First-principles data

Compound; Symmetry; System; Functional; Remark; Result; measured
ordered SnS₀.₈Se₁.₂; #156; neutral S vacancy (site 4 of 4), 45-atom simulation cell; HSE06+D3; -; "calculated maximum gap around the Fermi energy 1.297 eV; calculated energy separation between the highest filled and lowest empty states 1.297 eV"; undoped SnS0.8Se1.2 (alloy, P-3m1): optical gap 1.53 eV (300 K, piezoreflectance)
Cs₂PbTe₂; #15; P substitutional on Te, substitution level 1/12; HSE06; -; "calculated maximum gap around the Fermi energy 1.312 eV; calculated energy separation between the highest filled and lowest empty states 0.632 eV; cell spin magnetic moment 1 Bohr magnetons; largest atomic spin magnetic moment 0.225 Bohr magnetons"; -
RbGaBr₆; #1; Cl substitutional on Br (site 1 of 6), 8.33% Cl doping; HSE06; -; "calculated maximum gap around the Fermi energy 3.406 eV; calculated energy separation between the highest filled and lowest empty states 3.406 eV"; -
HfSnSSe₃; #156; As substitutional on S (next to 3 Sn), substitution level 1/6; HSE06+D3(BJ); -; "calculated maximum gap around the Fermi energy 0.681 eV; calculated energy separation between the highest filled and lowest empty states 0.000 eV"; -
tetragonal spinel GeCu₂O₄; -; Nb substitutional on Cu, substitution level 1/8; r2SCAN; -; "calculated maximum gap around the Fermi energy 0.219 eV; calculated energy separation between the highest filled and lowest empty states 0.000 eV"; -
Sr₂Bi₂O₂S₃; #12; Cl substitutional on S (10-fold site), substitution level 1/9; PBEsol; -; "calculated maximum gap around the Fermi energy 1.375 eV; calculated energy separation between the highest filled and lowest empty states 0.000 eV"; -
Ag2CO3; P21/m; P substituting for C, 25% P; HSE06; -; "calculated maximum gap around the Fermi energy 1.170 eV; calculated energy separation between the highest filled and lowest empty states 0.000 eV"; Ag2CO3 (P21/m): optical gap 2.36 eV (from a Tauc plot for an indirect gap, at an unstated temperature, by diffuse reflectance, on a powder)
KTlS₃; #9; N substitutional on S (next to 2 S), substitution level 1/18; HSE06; -; "calculated maximum gap around the Fermi energy 1.600 eV; calculated energy separation between the highest filled and lowest empty states 1.600 eV; cell spin magnetic moment 1 Bohr magnetons; largest atomic spin magnetic moment 0.424 Bohr magnetons"; -
BiIn₃Se₆; #11; -; r2SCAN; -; "calculated maximum gap around the Fermi energy 1.463 eV; calculated energy separation between the highest filled and lowest empty states 1.463 eV"; -
HfSn₃S₃Se₅; #156; Bi substitutional on Sn (site 1 of 3), substitution level 1/9; r2SCAN+rVV10; doubtful; calculated maximum gap around the Fermi energy 0.580 eV; -
Rb2LaBiS4; P2/m; -; PBEsol; -; "calculated maximum gap around the Fermi energy 1.960 eV; calculated energy separation between the highest filled and lowest empty states 1.960 eV"; -
Sc6InAlN8; P-42m; neutral Sc vacancy (site 3 of 3), 32-atom cell; HSE06; -; "calculated maximum gap around the Fermi energy 2.311 eV; calculated energy separation between the highest filled and lowest empty states 0.000 eV"; -